B2 AlPt, (1 1 0) facet, 13.0 Å thick layer | DFT-PBE | theoretical band gap: 0.00 eV [measured: bulk AlPt (cubic chiral B20 (FeSi type), P213): band gap = 0 eV (metallic, no gap)]
tetragonal germanium oxide, (0 0 1) facet, 7.2 Å thick layer | PW91 | theoretical band gap: 0.61 eV [measured: bulk GeO2 (rutile, P42/mnm): band gap = 4.68 eV]
ZnSiO3 in Ibam | DFT-PBEsol | theoretical band gap: 3.46 eV
ordered Hf$_{1.5}$Zr$_{1.5}$N$_2$ in #8 | LAK | theoretical band gap: 0.00 eV
GeO$_8$Si$_2$Sn in #2 | DFT-PBE | theoretical band gap: 2.17 eV
AgP$_2$SbSe$_6$ in #5 | r2SCAN+rVV10 | theoretical band gap: 1.23 eV
1T-platinum disulphide in #164, 2D slab, 3-layer-thick film | DFT-PBE | theoretical band gap: 0.71 eV [measured: PtS2 (1T layered, P-3m1): band gap = 1.03 eV (few layers, film, 3.8 nm, 77 K, STS)]
CrB-type calcium monosilicide, (1 0 0) facet, 9.0 Å thick layer | DFT-PBEsol | theoretical band gap: 0.00 eV
NbS$_8$Sn$_3$, 2D slab | DFT (r2SCAN) | theoretical band gap: 0.00 eV
NiPdSi$_2$ in #26, (0 1 0) facet, 5.8 Å thick layer | DFT (LDA) | theoretical band gap: 0.00 eV
HfSe$_8$Sn$_3$ in #10, 2D slab, 1L | DFT (LDA) | theoretical band gap: 0.00 eV
magnesium metavanadate (MgV$_2$O$_6$) in #12 | PBEsol+U | theoretical band gap: 2.72 eV
bismuth oxytelluride (Bi$_2$O$_2$Te) in #139, (1 0 1) facet, 11.4 Å thick layer | DFT-PBEsol | theoretical band gap: 0.58 eV
SnPbGe2Se2S2 in P1 | HSEsol | theoretical band gap: 0.00 eV
GaPO4 in C2221, (110) surface, 4.8 Å film | DFT-PBE | theoretical band gap: 4.60 eV [measured: bulk GaPO4 (P3121): band gap = 7.1 eV]
ordered InAs$_{0.25}$P$_{0.75}$ in #215 | hybrid DFT (HSE06) | theoretical band gap: 0.78 eV